Calculated properties

Y6NiGe2 [P-62m, hexagonal], -1% isotropic strain within the (10-10) plane by LDA → theoretical energy gap 0.00 eV
Sr2SiO4 [I4/mmm, tetragonal] by BEEF-vdW → C13 78.88 GPa, C33 217.8 GPa, C44 71.82 GPa, ν_VRH 0.238, polycrystalline P-wave velocity 6.617 km/s, vt (polycrystal) 3.880 km/s
SrMnNiSi2 [C2], on the lattice of SrMnNiGe2 by HSE06 → theoretical energy gap 0.00 eV
V12W2SiGe [Fm-3, cubic] by vdW-DF2 → average volume per atom 14.5 Å3/atom
YCu3B2 [P6/mmm, hexagonal] by SevenNet-0 (machine-learned potential) → lowest zone-center optical phonon frequency (negative if imaginary) 118.8 cm^-1
C4H10F4SiS2 [P21/c, monoclinic], at the lattice parameters of C4H10F4GeS2 by r2SCAN+D3(BJ) → theoretical lowest direct band-gap energy E_dir 5.621 eV
Pt2Si [Fm-3m, cubic] by PBEsol → E_form -0.73 eV per atom; vs expt.: Pt2Si (I4/mmm): formation enthalpy -213 kJ/mol (298 K)
chalcopyrite MgSiP2, -0.5% strain applied along the [100] axis by PBEsol → direction-averaged hole mass mh (harmonic mean) 0.341 m_e, median optical excitation energy 4.390 eV, strain energy per atom 0.116 meV/atom, uniaxial stress (tension positive) -0.343 GPa
ScP [P63/mmc, hexagonal] by PBEsol → theoretical energy gap 0.00 eV; vs expt.: ScP (Fm-3m): band gap 1.1 eV (p to d gap)
AgBiS2 [R3m, rhombohedral] by MN15 (remark: doubtful: it relaxed to a cell whose proportions differ from the given one's by over 8%) → average volume per atom 25.0 Å3/atom; vs expt.: AgBiS2 (P-3m1): volume 22.79 Å³/atom (diffraction)
Ba2Ca4TiO8 [I4/mmm, tetragonal] by MACE-MPA-0 (machine-learned potential) → E_form -2.87 eV per atom
NbNi8 [I4/mmm, tetragonal], +0.75% isotropic strain within the (100) plane by PBEsol → net magnetization 0.08 Bohr magnetons per atom
La2Co2PbGe3Si2 [Iba2] by SOGGA11 → electronic density of states near the Fermi level (within about 0.4 eV) 0.396 states/eV per atom
VNO5 [P4/nmm, tetragonal] by HSE06+D3 → ρ_calc 3.270 g/cm3, mean NN distance 1.411 Å, lattice parameter a 5.827 Å, cell length c 4.335 Å, mean bond length between the N site and its 4 nearest neighbours 1.356 Å
BaRhWO6 [P312, trigonal] by TPSS → electronic density of states near the Fermi level (within about 0.2 eV) 0.402 states/eV per atom, spin polarization around the Fermi energy -93.17 %, maximum local spin moment 0.585 Bohr magnetons
Ti3Co3GeSi2 [P-6] by PBEsol → E_form -0.80 eV per atom
TaRuCoGa [F-43m] by PBEsol → electronic density of states near the Fermi level (within about 0.2 eV) 0.527 states/eV per atom, avg. Fermi velocity vF 2.799 10⁵ m/s, spin polarization around the Fermi energy 53.32 %, maximum local spin moment 0.787 Bohr magnetons, MAE per atom (> 0 for easy axis) 0.000 meV/atom, Ku 0.000 MJ/m³
YScGa2N4 [I-4m2, tetragonal] by PBEsol → effective mass of electrons 0.46 m_e
NbMnNiAl [F-43m, cubic] by PBEsol → C44 103.1 GPa, ν_VRH 0.358, polycrystalline P-wave velocity 6.243 km/s, vt (polycrystal) 2.935 km/s, Debye temperature from elastic constants 418.5 K
HfSnSe4 [P-3m1, trigonal], +2% isotropic strain within the (0001) plane by GW (G0W0@PBE) → theoretical energy gap 1.02 eV
ZnLa2PbO6 [R-3, rhombohedral] by MACE-MPA-0 (machine-learned potential) → lowest zone-center optical phonon frequency (negative if imaginary) 50.09 cm^-1
Mg4La4N4SO3 [Cm], +1.5% biaxial strain in the (001) plane by HSE06 → lattice parameter a 11.79 Å, lattice parameter b 7.803 Å, cell length c 8.237 Å, ρ_calc 4.640 g/cm3, mean NN distance 2.149 Å, shortest center-to-vertex distance in the O coordination polyhedron 1.955 Å
BaTi2AlO6 [Cm, monoclinic] by MS-PBEl (remark: doubtful: it includes the strain energy of another functional's geometry) → E_form -2.80 eV per atom
Ta2NbW2Mo4 [C2/m, monoclinic] by PET-OMAD-S (machine-learned potential) (remark: without LO-TO splitting) → highest Γ-point phonon frequency 250 cm^-1
In3GaAs2Sb2 [P3m1, trigonal] by PBEsol → average volume per atom 30.0 Å3/atom
CaZnO2 [Pmmn, orthorhombic] by HSE06 → average volume per atom 11.8 Å3/atom
YAgSSe [P21, monoclinic], at 8 gigapascals by HSE06 → lattice parameter a 3.995 Å, lattice parameter b 6.462 Å, cell length c 6.455 Å, ρ_calc 6.135 g/cm3, mean NN distance 2.610 Å, shortest center-to-vertex distance in the Y coordination polyhedron 2.659 Å
AuCl3 [P21/c, monoclinic], (001)-plane biaxial strain: +2.25%, cell clamped out of plane by HSE06+D3(BJ) → theoretical lowest direct band-gap energy E_dir 2.578 eV, median optical excitation energy 6.088 eV
TlNiGaF6 [P312] by PBEsol → lowest zone-center optical phonon frequency (negative if imaginary) 53.24 cm^-1
Mg2CdZnTe4 [I-42m, tetragonal] by M08-SO → theoretical energy gap 3.61 eV
CsRbTeSe [P3m1] by PBEsol+D3(BJ) (remark: doubtful: it includes the strain energy of another functional's geometry) → E_form -0.96 eV per atom
Sr2ScNbO6 [P4/mbm, tetragonal] by SevenNet-l3i5 (machine-learned potential) → E_form -3.03 eV per atom